La2CrAl3 (space group P63/mmc) / DFT-r2SCAN / atomic volume 22.5 Å³/atom
CaLa₂Pt₂PdSn₃(010) slab (space group Amm2), 13.1 Å slab / DFT-HSE06 / density of electronic states g(E) within roughly 0.2 eV on either side of the Fermi level 0.352 states/eV per atom
YCr₄Cu₃O₁₂ (space group Im-3) / DFT-r2SCAN (remark: doubtful) / density of electronic states g(E) within roughly 0.4 eV on either side of the Fermi level 0.357 states/eV per atom / spin polarisation in the vicinity of the Fermi level 59.38 % / largest local spin magnetic moment μ_spin 1.977 μ_B
MgPb₂Se₃ (space group P-3m1), neutral Pb-on-Se antisite defect (Pb_Se) (site 4 of 4), 48-atom simulation cell / DD-r2SCANH (remark: doubtful: the moment doesn't fit the electron count, so bands are partly filled on this k-mesh) / cell spin magnetic moment 2.5 μ_B / largest local spin magnetic moment μ_spin 0.706 μ_B
V₂Cr₃MoMn₆ (space group I4mm) / DFT-r2SCAN (remark: doubtful: a missing or small moment may come from starting with too little spin, or none) / enthalpy of formation 0.23 eV atom⁻¹
RbScTe2 (space group P63/mmc), (11-20) surface, 10.6 Å film / HISS+SOC / electron affinity (EA) 2.55 eV
ZrCuSn (space group P6₃mc) / MACE-MPA-0 (machine-learned potential) / atomic volume 19.0 Å³/atom
L12 CrNi3 (space group Pm-3m) / DFT-r2SCAN / density of electronic states g(E) within roughly 0.4 eV on either side of the Fermi level 1.158 states/eV per atom / spin polarisation in the vicinity of the Fermi level 64.82 % / Voigt–Reuss–Hill shear modulus 95.71 GPa / VRH Young's modulus 246.9 GPa / elastic tensor component C11 262.3 GPa / elastic tensor component C12 162.7 GPa
Ti₄GeC₂P (space group P-6m2), neutral Ti vacancy (V_Ti) (site 2 of 2), 32-atom simulation cell / DFT-HSE06 / density of electronic states g(E) within roughly 0.4 eV on either side of the Fermi level 0.338 states/eV per atom
La₃CoAl₃Si₂ (space group P-62m) / DFT-HSE06 / calculated VBM–CBM gap 0.00 eV
Co₃Cu₂Al₈ (space group Cmmm), Co-site Rh (Rh_Co) (8-fold site), substitution level 1/6 / DFT-r2SCAN / substitutional energy -1.36 eV
lanthanum scandate (space group R3c) / AM05 (remark: doubtful: the cell and its end members may not have kept one structure) / enthalpy of mixing ΔH_mix from the R-3c end members La₂O₃ and Sc₂O₃ -86.51 meV atom⁻¹
TiRu2Ge, (110) film, about 8 Å thick / WC / workfunction 4.26 eV
Au (space group Fm-3m), Hf substituting for Au, 1 in 27 / MACE-MPA-0 (machine-learned potential) / substitutional energy -1.79 eV
W₂NCl₈ (space group P-1) / r2SCAN+rVV10 / density of electronic states g(E) within roughly 0.4 eV on either side of the Fermi level 0.494 states/eV per atom
NbTi₅Si₆ (space group Immm), Si-site Al (Al_Si) (site 1 of 3), substitution level 1/12 / r2SCAN+SOC (remark: doubtful: it includes the strain energy of another functional's geometry) / substitutional energy 0.06 eV
Na₂TeI₆ (space group R-3) / HSE06+D3 / volumetric mass density 4.325 g/cm³ / average nearest-neighbor distance 2.998 Å / lattice constant a 7.741 Å / c-axis lattice parameter 20.76 Å / mean bond length at the Na site for 6-fold coordination 3.203 Å
L12 PtNi3 (space group Pm-3m), Be substituting for Ni, 1 in 24 / DFT-PBEsol / lattice constant a 3.593 Å / doped-site bond distance d_avg, averaged over the 12 nearest neighbours 2.521 Å / lattice volume change on a per-atom basis -0.664 %
manganese aluminum(101) slab (space group P4/mmm), 12.8 Å slab / HISS / net spin moment 1.80 Bohr magnetons per atom
NaMoF₆ (space group Fm-3m) / CHGNet 0.3.0 (machine-learned potential) / atomic volume 18.4 Å³/atom [measured: volume 17.19 Å³/atom (diffraction)]
Ni3GeSi, (11-20) film, about 8 Å thick (on the ordered crystal's own axes) / DFT-PBEsol / lattice constant a 4.881 Å / b lattice parameter 6.559 Å / average nearest-neighbor distance 2.302 Å / thickness d from the bottommost to the topmost atom 5.995 Å
NH₄At (space group P-43m), N-site O (O_N), substitution level 1/8 / DFT-r2SCAN (remark: doubtful) / lattice volume change on a per-atom basis 0.250 %
V₃CrSe₈ (space group R-3m), 2D sheet, 1-layer slab / rVV10 / workfunction 5.28 eV
Hf₅NbFe₄ (space group P4/mmm) / DFT-PBEsol / atomic volume 15.8 Å³/atom